wurtzite zinc telluride | GW (G0W0 from PBE) | theoretical E_g: 1.95 eV [lab value: ZnTe (P63mc): band gap = 2.3 eV (nanostructure, micro-photoluminescence of single nanowires at room temperature)]
InSbSe2Te, sheet | HSE | theoretical E_g: 1.09 eV
Ba4CdO5 (I4/mmm) | WC | theoretical E_g: 1.70 eV
AlBN2 (P3m1), +2.4% uniaxial strain along [0001] | GW (G0W0 from PBE) | theoretical E_g: 5.21 eV
chalcopyrite BeSiN2 (I-42d), +1.6% uniaxial strain along [001], other dimensions held | HSE06@PBE | theoretical E_g: 4.90 eV
yttrium(III) oxide (Y2O3) (C2/m), at 2 GPa | HSE06@PBE | theoretical E_g: 5.99 eV [lab value: Y2O3 (Ia-3) at ambient pressure: band gap = 5.6 eV (approximate value)]
zirconium orthosilicate (ZrSiO4) (Cmmm) | GGA-PBE | theoretical E_g: 1.49 eV [lab value: ZrSiO4 (body-centred tetragonal, I41/amd): band gap = 6.5 eV (approximate experimental value)]
ordered InSe0.75S0.25 (P3m1) | PBEsol+D3 | theoretical E_g: 0.27 eV
L12 TaIr3 (Pm-3m), +2.25% biaxial strain in the (001) plane, other dimensions held | SCAN | theoretical E_g: 0.00 eV
BiSbTe3, two-dimensional (2D) nanosheet, +0.75% uniaxial strain in its plane, at right angles to a shortest lattice vector | HSE06@PBE | theoretical E_g: 1.16 eV
WSSe (P3m1) | GFN1-xTB (tight binding) | theoretical E_g: 1.16 eV [lab value: WSSe (P3m1): optical gap = 1.9 eV (film, 1 layer, 0 K, photoluminescence)]
GaAl2P2Sb (Imm2), on the lattice of GaAl2P2As | WC | theoretical E_g: 0.66 eV
MgSO (R3m), -0.8% biaxial strain in the (0001) plane | HSE | theoretical E_g: 0.50 eV
half-Heusler MnPtSn (F-43m), at 6 GPa | PW91 | theoretical E_g: 0.00 eV
ordered Sn0.2Si0.8C (I-4m2), +1.5% biaxial strain in the (100) plane | GFN1-xTB (tight binding) | theoretical E_g: 1.75 eV
In3Ga3NAs5 (Pm), +1.6% uniaxial strain along [001] | PBE+D3(BJ) | theoretical E_g: 0.00 eV
Ga5AlP5As (Cm), at 0.5 GPa | r2SCAN+rVV10 | theoretical E_g: 0.80 eV
ordered WS1.75Se0.25 (P3m1), +1% biaxial strain in the (0001) plane | HSE06@PBE | theoretical E_g: 1.19 eV
ordered CaMg0.5Hg0.5NI (Cmm2) | WC | theoretical E_g: 0.83 eV
19H-SiC (P3m1), +1.5% uniaxial strain along [0001] | DFT-LDA | theoretical E_g: 1.95 eV [lab value: unstrained SiC (α, P63mc): band gap = 2.9 eV (indirect, approximate)]
MoP (P-6m2), -0.8% biaxial strain in the (0001) plane | r²SCAN | theoretical E_g: 0.00 eV [lab value: unstrained MoP (P-6m2): band gap = 0 eV (a metal, no gap)]
TaNb2W3 (Pm) | r²SCAN | theoretical E_g: 0.00 eV
CrNbVN3 (P-62c) | LAK (remark: doubtful) | theoretical E_g: 0.00 eV
Fe2Ni (P-3m1) | TPSS | theoretical E_g: 0.00 eV
ordered WSe1.25Te0.75 (P3m1), on the lattice of Pt4Se5Te3 | rev-vdW-DF2 | theoretical E_g: 0.00 eV
MgO (Fm-3m), +3% biaxial strain in the (001) plane, other dimensions held | GW (G0W0 from PBE) | theoretical E_g: 6.48 eV [lab value: unstrained MgO (Fm-3m): band gap = 7.83 eV]
Ga3As2Sb (P3m1) | vdW-DF-cx | theoretical E_g: 0.00 eV
Na2BiSbO6 (R3), -1% biaxial strain in the (0001) plane | PBE0@PBE | theoretical E_g: 4.08 eV
GeSnO3 (Amm2) | HSE | theoretical E_g: 2.29 eV
ordered Si0.5Sn0.5 (F-43m) | GW (G0W0 from PBE) | theoretical E_g: 0.90 eV
titanium orthosilicate (TiSiO4) (F-43m) | HSE | theoretical E_g: 5.87 eV
Pt4Pd2GeSi2 (Immm), +3% uniaxial strain along [010], other dimensions held | GGA-PBEsol | theoretical E_g: 0.00 eV